| Crystal | Space group | System | Theory | Remark | Volume [Å³ per atom] | expt. |
|---|---|---|---|---|---|---|
| indium gallium aluminum nitride (In6GaAlN8) | P3m1, #156 | -4.5% strain applied along the [0001] axis | GFN1-xTB (tight binding) | - | 16 | - |
| indium gallium arsenide (InGaAs2) | Cm, #8 | +1.6% strain applied along the [010] axis | LDA | - | 25 | - |
| SnSiGe2 | Cm, #8 | +1% equibiaxial strain in (001) | PBE | - | 26 | - |
| tantalum germanide (TaGe) | F-43m, #216 | - | PET-OMAD-S (machine-learned potential) | - | 24 | - |
| alpha-manganese sulfide | - | - | PBEsol | not the ground state | 15 | volume 17.82 Å³/atom (diffraction) |
| yttrium aluminum nitride (YAlN2) | P4/mmm, #123 | - | PBEsol | - | 12 | - |
| zirconium niobium tungsten nitride (ZrNb2WN4) | Cm, #8 | - | MACE-MPA-0 (machine-learned potential) | - | 11 | - |
| niobium | - | +2% equibiaxial strain in (001) | r²SCAN | - | 18 | unstrained Nb (Im-3m): volume 17.98 Å³/atom (diffraction) |
| bismuth aluminum oxide (BiAl3O6) | R3, #146 | - | PBE | - | 10 | - |
| yttrium platinum indium phosphide (YPt2InP) | P4/nmm, #129 | - | PET-MAD-S 1.6 (machine-learned potential) | - | 20 | - |
| LaCo2Al3 | Cmcm | - | PBE | - | 17 | - |
| YScN2 | P4/mmm | -4.5% uniaxial strain along [100] | PET-OMat-S (machine-learned potential) | - | 13 | - |
| GaAlSbAs | R3m, #160 | - | LDA | - | 25 | - |
| manganese aluminum oxide (Mn2AlO5) | Cmcm, #63 | - | PBE+U | - | 11 | - |
| B1 lead selenide | - | - | PET-MAD-S 1.6 (machine-learned potential) | - | 30 | volume 28.45 Å³/atom (120 K, diffraction) |
| intermetallic Fe3PtNi8 | Pmmm, #47 | - | EAM (force field) | - | 11 | - |
| Zn3S2Se | P6_3mc, #186 | - | PBEsol+D3(BJ) | - | 20 | - |
| indium phosphide | - | -2% strain applied along the [110] axis | PBE | - | 26 | unstrained InP (F-43m): volume 25.27 Å³/atom (diffraction) |
| Co | Fm-3m | - | r²SCAN | - | 11 | volume 11.13 Å³/atom (291 K, diffraction) |
| Sr4ScNbO8 | C2/m | - | SevenNet-l3i5 (machine-learned potential) | - | 15 | - |
| titanium vanadium tungsten carbide (Ti3VWC5) | R3m, #160 | - | PET-OMat-S (machine-learned potential) | - | 10 | - |
| SiC | P63/mmc | - | non-SCC DFTB (tight binding) | - | 12 | SiC (27-layer polytype, R3m): volume 10.34 Å³/atom (diffraction) |
| lithium gold oxide (LiAuO) | I4/mmm, #139 | - | MACE-MPA-0+D3(BJ) (machine-learned potential) | - | 13 | - |
| magnesium zinc oxide (MgZn5O6) | P3m1, #156 | - | PET-OMat-S+D3(BJ) (machine-learned potential) | - | 12 | - |